First-principles data

orthorhombic CuCd2ZnO4 (Amm2, no. 38)
functional: PW91
remark: doubtful: it includes the strain energy of another functional's geometry
E_form: -0.92 eV atom⁻¹

SnGe2 (P-6m2), +1% biaxial strain in the (0001) plane
functional: GGA-PBE
E(ε) − E(0): 1.811 meV atom⁻¹
mean in-plane stress σ_∥ (positive = tensile): 1.040 GPa

tetragonal Ag2HgSiTe4 (I-42m, no. 121)
functional: r²SCAN
elastic stiffness coefficient c33: 55.67 GPa
elastic stiffness coefficient c44: 19.98 GPa
Poisson's ratio ν_H in the Hill approximation: 0.353
isotropic aggregate V_P: 3.184 km/s
transverse acoustic velocity v_T in polycrystalline form: 1.516 km/s
elastic-constant Debye temperature T_D: 160.5 K

cubic FeMn (Pm-3m, no. 221), at 10 GPa
functional: GGA-PBEsol
volume: 10.3 A^3/atom

monoclinic HfMo4N5 (C2/m, no. 12)
functional: SevenNet-l3i5 (machine-learned potential)
E_form: -0.56 eV atom⁻¹

monoclinic CdSbS2Br (C2/m, no. 12), +3% uniaxial strain along [100]
functional: r²SCAN
volume: 25.7 A^3/atom
lab value: unstrained CdSbS2Br (C2/m): volume = 24.56 Å³/atom (293 K, diffraction)

rhombohedral In3GaP4 (R3m, no. 160), -2.4% biaxial strain in the (0001) plane, other dimensions held
functional: PBEsol+D3(BJ)
hole effective mass m_h* harmonically averaged over directions: 0.188 m_e
E(ε) − E(0): 15.62 meV atom⁻¹
mean in-plane stress σ_∥ (positive = tensile): -4.628 GPa

rhombohedral HfSSe (R3m, no. 160)
functional: PBE+D3(BJ)
remark: doubtful: the gap is so narrow that the bands may be crossed or inverted
calculated bandgap: 0.12 eV